SbFeO2F2 in C2/c, #15, at 4 GPa / GGA-PBEsol / net moment: 0.00 μB per atom
Ba3SrTa2O9 in P-3m1, #164, +2% equibiaxial strain in (11-20) / GGA-PBEsol / mean electron mass: 0.64 electron masses
HgZnS2 in P63mc, +1.5% uniaxial strain along [1-100] / PBE+D3(BJ) / volume: 22.3 Å³ per atom
RuCoNiGe6 in C2/c, #15 / GGA-PBEsol / density: 7.828 g/cm³ / mean distance to the nearest neighbour: 2.438 Å / lattice constant a: 6.975 Å / lattice constant b: 12.13 Å / lattice constant c: 6.975 Å / β of the conventional cell: 109.8 °
Pb2NCl in R-3m / LDA / lowest optical phonon at the zone centre (negative if imaginary): 55.48 cm⁻¹
BiInGa2O6 in P-3m1 / MACE-MPA-0 (machine-learned potential) / elastic constant C44: 89.65 GPa / Poisson's ratio (Hill average): 0.328 / longitudinal speed of sound in a polycrystal: 5.687 km/s / transverse speed of sound in a polycrystal: 2.880 km/s / elastic Debye temperature: 410.1 K
ZrO2 in P42/nmc, +3.6% biaxial strain in the (001) plane / GGA-PBEsol / lattice constant a: 3.714 Å / lattice constant c: 5.115 Å / density: 5.800 g/cm³ / mean distance to the nearest neighbour: 2.107 Å / shortest distance from O to its first shell of neighbours: 2.107 Å / longest distance from O to its first shell of neighbours: 2.107 Å [measured: unstrained ZrO2 (P42/nmc): a = 3.592, c = 5.179 Å (diffraction); unstrained ZrO2 (tetragonal, P42/nmc): density 6.1 g/cm³]
RbCuTiN2 in P-4m2, #115, +1.6% equibiaxial strain in (110) / GW (G₀W₀@LDA) / calculated band gap: 1.20 eV
NaBiZr2O6 in P4mm, #99 / r²SCAN / mean electron mass: 1.00 electron masses
NbMo2 in I4/mmm, #139 / GGA-PBE / elastic constant C13: 143.6 GPa / elastic constant C33: 394.0 GPa / elastic constant C44: 81.00 GPa / Drude plasma energy (mean over directions): 7.218 eV / Drude plasma energy (in the basal plane): 7.452 eV / Drude plasma energy (along c): 6.725 eV
TlCu7O4 in P2/m, #10 / r2SCAN+rVV10 / volume: 14.2 Å³ per atom
La2Ag4ZnGa in R-3m, #166 / GGA-PBEsol (remark: doubtful: it includes the strain energy of another functional's geometry) / energy of formation: -0.22 eV per atom
Cs2Na2Sb2O5 in Cm, #8, +2% equibiaxial strain in (010) / MACE-MPA-0 (machine-learned potential) / energy relative to the unstrained cell: 2.036 meV/atom / mean in-plane stress, positive in tension: 0.617 GPa
NbWMo2S8 in Pmm2, #25, -1% axial strain in the [010] direction / vdW-DF-C09 / density of states within about 0.4 eV of the Fermi level: 0.241 states/eV per atom
Ca2MnGaF9 in P2_1, #4 / PBE+U / lattice constant a: 5.713 Å / lattice constant b: 7.272 Å / lattice constant c: 8.709 Å / β of the conventional cell: 93.80 °
Sr2BiTaO6 in Pmm2, #25 / PET-OMAD-S+D3(BJ) (machine-learned potential) / volume: 16.0 Å³ per atom
Y2ZnO4 in R3m, #160 / GGA-PBE / calculated band gap: 2.29 eV
W2SO9 in Cmmm, #65 / revTPSS / calculated band gap: 0.00 eV
2H-AlN, -3% axial strain in the [11-20] direction / GW (G₀W₀@PBE) / calculated band gap: 5.85 eV [measured: unstrained AlN (wurtzite, P63mc): band gap 6.2 eV (300 K, direct)]
AgTl2CoF6 in C2/m, #12 / PBE+U / volume: 16.1 Å³ per atom
Mg2PdZn in P4/mmm, #123, +0.5% axial strain in the [001] direction / GGA-PBEsol (remark: without LO-TO splitting) / top optical phonon: 295 cm⁻¹
simple cubic Sb / GGA-PBEsol (remark: doubtful) / density of states within about 0.2 eV of the Fermi level: 0.497 states/eV per atom
Ba3HfTi2O9 in P4/mmm / r²SCAN / density: 6.878 g/cm³ / mean distance to the nearest neighbour: 2.169 Å / lattice constant a: 4.068 Å / lattice constant c: 12.11 Å / mean distance from the Hf site to its 6 nearest neighbours: 2.062 Å
RbMn2F6 in Imma, #74 / PBE+U / volume: 17.1 Å³ per atom